Calculated properties

CeAuSb$_{2}$ [P4/nmm] by r2SCAN+rVV10 (remark: the magnetic order is undecided) -> largest atomic moment 0.83 μB, magnetisation 0.09 T, size of the spin polarisation at Fermi level 76 %, lead of parallel spins over the best other order 2 meV per magnetic atom [lab value: ordered moment 1.8 μB (single crystal, for Ce, 2 K, neutron diffraction), saturation moment per atom 0.4125 μB (single crystal, in a saturating field, along c, 1.5 K, vibrating sample magnetometry up to 30 T)]
Mg$_{4}$Ti$_{5}$SiO$_{16}$ [Cm] by r2SCANh -> formation energy -3.17 eV per atom
rubidium tetracyanoplatinate (Rb$_{2}$Pt(CN)$_{4}$) [P2$_{1}$/c], (100) surface by r2SCAN+rVV10 -> surface energy 0.23 J/m²
LiBiO3 [Pccn] by r2SCAN0 -> calculated least direct gap 2.86 eV, calculated band gap with spin-orbit coupling 2.90 eV, density 7.73 g/cm³, energy above competing phases 9 meV/atom [lab value: optical gap 1.7 eV (diffuse reflectance)]
Y$_{2}$CuSb$_{4}$ [P-4m2] by r²SCAN -> shear modulus 37 GPa, Young's modulus 94 GPa
Ca$_{2}$Mn$_{3}$O$_{8}$ [C2/m], (100) surface, on: anion by r2SCAN+U -> adsorption energy of H on an anion -0.53 eV
Ta3Te2 [I4/mmm], (001) surface by r2SCAN+D4 -> surface energy 0.19 J/m²
Ta$_{5}$W [C2/m], (101) surface by r2SCAN+rVV10 -> work function 4.96 eV
kuramite Cu$_{3}$SnS$_{4}$ by r2SCAN+rVV10 -> formation energy -0.44 eV per atom
lanthanum copper oxysulfide (LaCuOS) [P4/nmm], nickel atom occupying a copper lattice site by the study of a defect (r2SCAN, against HSE06's band edges) -> defect's formation energy in mid-gap, under the growth that favours it 0.69 eV
BaCaTi$_{2}$O$_{6}$ [Amm2], (010) surface by r2SCAN+rVV10 -> surface energy 1.27 J/m²
Pb7AlTi8O24 [Cm] by B3LYP -> volume 14.6 Å³ per atom
ZrBeB [P6$_{3}$/mmc] by r²SCAN -> net magnetic moment 0.00 μB per atom
PrPdZn [P-62m] by r²SCAN (remark: 4f levels left out) -> calculated band gap 0.00 eV
tungsten sulfoselenide (WSeS) [P-3m1], (0001) surface by band alignment in G0W0 (on r2SCAN's bands) (remark: about 0.7 eV less on a face of like energy) -> ionisation energy by G0W0 at the most stable face 5.96 eV, electron affinity by G0W0 4.56 eV
K$_{8}$Pb$_{3}$MgCl$_{16}$ [C2/m] by r2SCAN+rVV10 -> calculated band gap 3.93 eV
Ba$_{3}$SnP$_{3}$ [P2$_{1}$/c] by r2SCAN+rVV10 -> formation energy -1.12 eV per atom
AsSe$_{2}$S [P1] by r²SCAN -> density 3.54 g/cm³, energy above competing phases 43 meV/atom, cohesive energy 2.77 eV/atom
InHf6N4 [Cmcm] by r²SCAN -> shear modulus 101 GPa, Young's modulus 259 GPa
orthorhombic bismuth niobate, platinum atom occupying a bismuth lattice site by r2SCAN, against HSE06's band edges -> defect's donor level, below the conduction-band bottom 3.08 eV, defect's acceptor level, above the valence-band top 2.11 eV, defect's deepest level, from the nearer band edge 2.11 eV
Hf$_{2}$NbPb [P4/mmm] by r²SCAN -> bulk modulus 121 GPa
Mg$_{6}$HfO$_{8}$ [Fm-3m] by DD-r2SCANH with spin-orbit coupling -> excess of the least direct gap over the band gap by DD-r2SCANH 0.01 eV
Lu3BiSe2 [P-3m1] by r2SCAN+rVV10 -> density 10.24 g/cm³, energy above competing phases 43 meV/atom, cohesive energy 5.11 eV/atom, states at Fermi level 0.37 per eV per atom
CaHg$_{7}$Zn$_{8}$S$_{16}$ [P1], (100) surface by r²SCAN (remark: may be polar) -> surface energy 0.47 J/m²